{"compound": "Hf2 S6 Zr1", "system": "2D sheet, -0.75% biaxial strain in its plane", "method": "DFT (PBE)", "ionization potential [eV]": 6.29}
{"compound": "Si11 Sn1", "space_group": "P3m1, No. 156", "method": "PET-OMat-S (machine-learned potential)", "average volume per atom [A^3/atom]": 21.5}
{"compound": "Si2 W1 Zr1", "space_group": "Pmc2₁, No. 26", "method": "DFT (r2SCAN)", "formation enthalpy [eV per atom]": -0.35}
{"compound": "Cr1 S2", "space_group": "I4̄2d, No. 122", "method": "DFT (LDA)", "average volume per atom [A^3/atom]": 19.7}
{"compound": "Au6In4SnBi", "space_group": "C2/m", "system": "-3.6% biaxial strain in the (010) plane", "method": "DFT (PBE)", "longest Au–neighbour distance in the first coordination sphere [angstrom]": 3.117, "out-of-plane strain normal to (010) [%]": 5.911}
{"compound": "ordered Sn₀.₁₂₅Si₀.₃₇₅Ge₀.₅", "space_group": "P3m1, No. 156", "system": "+1% biaxial strain in the (11-20) plane", "method": "DFT (PBEsol)", "cell length a [angstrom]": 4.036, "cell length c [angstrom]": 13.33, "mass density [g cm⁻³]": 4.392, "average distance from each atom to its closest neighbor [angstrom]": 2.440, "minimum first-shell coordination distance d_min of Sn [angstrom]": 2.529, "longest Sn–neighbour distance in the first coordination sphere [angstrom]": 2.603}
{"compound": "ordered YAlGe₀.₇₅Si₀.₂₅", "space_group": "Amm2, No. 38", "method": "PET-MAD-S 1.6 (machine-learned potential)", "remark": "without LO-TO splitting", "highest phonon wavenumber at q = 0 (without LO–TO splitting) [1/cm]": 316}
{"compound": "alpha-Ti", "space_group": "P63/mmc", "measured": "a = 2.951, c = 4.684 Å (α), density 4.5 g/cm³ (298 K)", "method": "DFT (r2SCAN)", "cell length a [angstrom]": 2.936, "cell length c [angstrom]": 4.635, "mass density [g cm⁻³]": 4.594, "average distance from each atom to its closest neighbor [angstrom]": 2.871}
{"compound": "Pt1 Se2 Te2 Zr1", "system": "2D sheet, +3% biaxial strain in its plane", "method": "DFT (r2SCAN)", "remark": "doubtful", "EA [eV]": 4.64}
{"compound": "ordered Mg₀.₅Zn₀.₅Sn₂O₅", "space_group": "Amm2, No. 38", "method": "DFT (r2SCAN)", "lowest zone-center optical phonon frequency (negative if imaginary) [1/cm]": 77.52}
{"compound": "Ga3 In3 Se5 Te1", "space_group": "Cm, No. 8", "method": "PET-OMAD-S+D3(BJ) (machine-learned potential)", "formation enthalpy [eV per atom]": -0.42}
{"compound": "ordered Hf₀.₅Zr₀.₅GeO₄", "space_group": "Pmmm, No. 47", "system": "on the lattice of HfZrTi2O8", "method": "r2SCAN+rVV10", "calculated smallest direct gap [eV]": 1.494}
{"compound": "GaAlAs2", "space_group": "Pmn21", "system": "on the lattice of GaAlP2", "method": "HSE03", "calculated energy gap [eV]": 1.75}
{"compound": "Au7 Cu3", "space_group": "C2, No. 5", "system": "-3% biaxial strain in the (100) plane", "method": "DFT (PBE)", "calculated energy gap [eV]": 0.00}
{"compound": "Sn3SSeTe", "space_group": "P3m1", "method": "DFT (PBEsol)", "average volume per atom [A^3/atom]": 26.9}
{"compound": "Li2Ag3In3", "space_group": "Cm", "system": "-1.5% biaxial strain in the (001) plane", "method": "DFT (PBEsol)", "remark": "doubtful: the k-mesh, or the interpolation on it, may be too coarse", "DOS within ~0.2 eV of EF [states/eV per atom]": 0.282}
{"compound": "BaCd2S3", "space_group": "Cmmm", "system": "at 2 GPa", "method": "MACE-MPA-0 (machine-learned potential)", "average volume per atom [A^3/atom]": 27.0}
{"compound": "SbBN2", "space_group": "Pmmn", "system": "at 3 GPa", "method": "rev-vdW-DF2", "cell length a [angstrom]": 2.706, "lattice constant b [angstrom]": 4.698, "cell length c [angstrom]": 7.071, "mass density [g cm⁻³]": 5.933, "average distance from each atom to its closest neighbor [angstrom]": 1.637, "minimum first-shell coordination distance d_min of B [angstrom]": 1.470}
{"compound": "As1 B1 In1 N1", "space_group": "P3m1, No. 156", "method": "DFT (r2SCAN)", "single-crystal elastic constant C44 [GPa]": 43.67, "Voigt-Reuss-Hill Poisson ratio ν_VRH": 0.262, "longitudinal sound speed in the polycrystalline material [km/s]": 6.024, "transverse wave speed cT in a polycrystalline solid [km/s]": 3.420, "Debye temperature from elastic constants [K]": 459.5}
{"compound": "Sr2YFe3O8", "space_group": "P4/mmm", "measured": "a = 3.875, c = 11.675 Å (diffraction)", "method": "PBE+U", "cell length a [angstrom]": 3.891, "cell length c [angstrom]": 11.88}
{"compound": "Ta2Ag", "space_group": "I4/mcm", "method": "DFT (PBE)", "formation enthalpy [eV per atom]": 0.50}
{"compound": "InAl5As6", "space_group": "P3m1", "system": "+1.2% shear strain between [1-100] and [11-20]", "method": "CHGNet 0.3.0 (machine-learned potential)", "energy difference ΔE with respect to the unstrained lattice [meV atom⁻¹]": 0.139, "shear stress τ [GPa]": 0.143}
{"compound": "ordered Ge₀.₂₅Si₀.₇₅O₂", "space_group": "P3, No. 143", "system": "+2% biaxial strain in the (10-10) plane", "method": "DFT (PBE)", "average volume per atom [A^3/atom]": 17.3}
{"compound": "F2 In2 Mg3 O5", "space_group": "I4/mmm, No. 139", "method": "SevenNet-l3i5 (machine-learned potential)", "average volume per atom [A^3/atom]": 13.5}
{"compound": "ordered In₀.₅Ga₀.₅Sb", "space_group": "P3m1, No. 156", "system": "+1% biaxial strain in the (0001) plane", "method": "DFT (PBEsol)", "remark": "without LO-TO splitting", "highest phonon wavenumber at q = 0 (without LO–TO splitting) [1/cm]": 202}
{"compound": "ordered Ge₁.₅Si₁.₅N₄", "space_group": "Pm, No. 6", "system": "+1% uniaxial strain along [001]", "method": "PBEsol+D3(BJ)", "orientationally averaged effective hole mass (harmonic average) [m₀]": 1.218}
{"compound": "Ca1 F2", "space_group": "Fm3̄m, No. 225", "measured": "volume 13.50 Å³/atom (100 K, diffraction)", "method": "DFT (PBEsol)", "average volume per atom [A^3/atom]": 13.3}
{"compound": "fluorite-type LaH₂", "space_group": "Fm3̄m, No. 225", "measured": "volume 15.09 Å³/atom (diffraction)", "method": "DFT (PBEsol)", "average volume per atom [A^3/atom]": 14.6}
{"compound": "LaAsAl2O6", "space_group": "R32", "method": "DFT (PBE)", "average volume per atom [A^3/atom]": 10.7}
{"compound": "O5 Sn1 W1", "space_group": "Pmc2₁, No. 26", "system": "+1% biaxial strain in the (100) plane", "method": "hybrid DFT (HSE06)", "calculated smallest direct gap [eV]": 4.270}
{"compound": "ordered AlP₀.₄As₀.₆", "space_group": "R3m, No. 160", "method": "PBE+D3(BJ)", "calculated energy gap [eV]": 1.44}
{"compound": "Ti2Mo3Ni", "space_group": "Cm", "system": "at 1.5 GPa", "method": "DFT (PBE)", "DOS within ~0.2 eV of EF [states/eV per atom]": 1.145}